{"formula": "ordered HgS0.4Se0.6", "sg": "No. 119", "xc": "r²SCAN", "volume [Å³/atom]": 28}
{"formula": "Bi2 Cu1 O6 Ru1", "sg": "No. 146", "xc": "GGA-PBEsol", "remark": "not the ground state; doubtful: the cell's symmetry or starting geometry may have kept it from a lower structure", "volume [Å³/atom]": 13}
{"formula": "Au2 Ba1 Ga1 Ge1", "sg": "No. 119", "xc": "r²SCAN", "volume [Å³/atom]": 23}
{"formula": "bromargyrite (silver(I) bromide)", "xc": "PET-OMAD-S (machine-learned potential)", "volume [Å³/atom]": 23, "experimental value": "volume = 24.07 Å³/atom (diffraction)"}
{"formula": "Br1 Li2 N3", "sg": "No. 127", "xc": "GGA-PBEsol", "volume [Å³/atom]": 14}
{"formula": "ordered In0.5Ga0.5N", "sg": "No. 156", "case": "at 3 gigapascals", "xc": "B1WC", "volume [Å³/atom]": 13}
{"formula": "Mg1 S6 V2", "sg": "No. 12", "xc": "GGA-PBEsol", "volume [Å³/atom]": 22}
{"formula": "ordered Sc0.2Al0.8N", "sg": "No. 119", "case": "-0.75% uniaxial deformation along [100]", "xc": "PET-MAD-S 1.6+D3(BJ) (machine-learned potential)", "volume [Å³/atom]": 11}
{"formula": "SnGeSi4", "sg": "Imm2", "case": "at 0.5 GPa", "xc": "r²SCAN", "volume [Å³/atom]": 23}
{"formula": "ordered Hf0.5Ti0.5S0.25Se1.75", "sg": "No. 156", "xc": "rVV10", "volume [Å³/atom]": 24}
{"formula": "Cs1 F2", "sg": "No. 139", "xc": "GGA-PBEsol", "volume [Å³/atom]": 20}
{"formula": "CaNi3Al2", "sg": "P6/mmm", "case": "at 2 GPa", "xc": "GGA-PBEsol", "volume [Å³/atom]": 14}